Calculations on orthorhombic PbRbI2Br in Pmmm (at 6 GPa) with revTPSS yield an atomic volume of 35.5 Å³/atom.
With CHGNet 0.3.0 (machine-learned potential), we obtain for orthorhombic PtZrCaSrO6 in Pmmm an atomic volume of 13.6 Å³/atom.
Calculations on rhombohedral ordered Sn0.5Ge0.5Te in R3m (+2% biaxial strain in the (0001) plane) with PET-MAD-S 1.6 (machine-learned potential) yield an atomic volume of 30.8 Å³/atom.
With SevenNet-l3i5+D3(BJ) (machine-learned potential), we obtain for ScGaMgO4 in R3m an atomic volume of 11.4 Å³/atom.
As measured, PbBaO3 (C2/m) has a volume of 15.47 Å³/atom (diffraction). With SevenNet-0 (machine-learned potential), we obtain for cubic PbBaO3 in Pm-3m an atomic volume of 16.6 Å³/atom.
Calculations on Al5As4Sb in R3m with GFN1-xTB (tight binding) yield an atomic volume of 22.4 Å³/atom.
As measured, NbAs2 (C2/m) has a volume of 18.01 Å³/atom (295 K, diffraction). With BLYP, we obtain for monoclinic NbAs2 in C2/m (started as C2/m) an atomic volume of 19.7 Å³/atom.
Calculations on ZrPt3Se8 in P2/m (at 4 GPa) with GFN1-xTB (tight binding) yield an atomic volume of 19.2 Å³/atom.